We ran HSE06 hybrid DFT on tetragonal scheelite BiVO4 [I41/a] (on the r2SCAN structure) and found that its calculated lowest direct bandgap is 3.37 eV.

We ran HSE06 with spin-orbit coupling on tetragonal lanthanum oxychloride (r2SCAN-optimized structure) and found that its calculated lowest direct bandgap is 5.64 eV.

We ran G0W0 from r²SCAN, plus r²SCAN's shift by spin-orbit coupling on vacancy-ordered double perovskite cesium hexabromostannate [Fm$\bar{3}$m] (geometry: r2SCAN-rVV10) and found that its calculated lowest direct bandgap is 3.50 eV.

Experimentally, LaCuOSe (P4/nmm) has a band gap of 2.8 eV (powder, diffuse reflectance absorption edge). When tetragonal lanthanum copper oxyselenide (LaCuOSe) [P4/nmm] (r2SCAN-optimized structure) is calculated with r²SCAN0, the calculated lowest direct bandgap is 3.68 eV.